Calculated properties

Calculations on KZnAs [P63/mmc] with QSGW with the vertex yield a band gap by QSGW with the vertex of 1.64 eV and a least direct gap by QSGW with the vertex of 1.64 eV.
With QSGW with the vertex, we obtain for hexagonal Y2O2S [P-3m1] a band gap by QSGW with the vertex of 5.01 eV and a least direct gap by QSGW with the vertex of 5.19 eV. When it is measured, the band gap is 4.8 eV.
With QSGW with the vertex, we obtain for Ba2Cd2As2S [R-3m] a band gap by QSGW with the vertex of 1.57 eV and a least direct gap by QSGW with the vertex of 1.62 eV.
Calculations on BaGa2Te4 [I422] with QSGW with the vertex yield a band gap by QSGW with the vertex of 1.84 eV and a least direct gap by QSGW with the vertex of 2.25 eV.
With QSGW with the vertex, we obtain for AsS3 [P321] a band gap by QSGW with the vertex of 3.58 eV and a least direct gap by QSGW with the vertex of 4.04 eV.
Calculations on Sr4As2O [I4/mmm] with QSGW with the vertex yield a band gap by QSGW with the vertex of 2.65 eV and a least direct gap by QSGW with the vertex of 2.67 eV.
With QSGW with the vertex, we obtain for potassium tantalate [Pm-3m] a band gap by QSGW with the vertex of 4.56 eV and a least direct gap by QSGW with the vertex of 5.28 eV. Measurements on it find a band gap of 3.5 eV (perovskite, approximate) and a smallest direct gap of 4.15 eV (295 K, spectroscopic ellipsometry).
With QSGW with the vertex, we obtain for thallium arsenic selenide [R3m] a band gap by QSGW with the vertex of 1.46 eV and a least direct gap by QSGW with the vertex of 1.46 eV. As measured, Tl3AsSe3 (R3m) has a band gap of 1.3 eV.
Calculations on Na2TlVO4 [I-42m] with QSGW with the vertex yield a band gap by QSGW with the vertex of 5.58 eV and a least direct gap by QSGW with the vertex of 5.58 eV.
With QSGW with the vertex, we obtain for Li2BaGeS4 [I-42m] a band gap by QSGW with the vertex of 4.26 eV and a least direct gap by QSGW with the vertex of 4.26 eV. Measurements on Li2BaGeS4 (I-42m) find a band gap of 3.66 eV (tetragonal) and a band gap of 3.66 eV (powder).
With QSGW with the vertex, we obtain for ordered InAs0.125P0.875 [F-43m] a band gap by QSGW with the vertex of 1.36 eV.
With QSGW with the vertex, we obtain for ZnBeSe2 [Pmn2_1] a band gap by QSGW with the vertex of 4.05 eV and a least direct gap by QSGW with the vertex of 4.05 eV.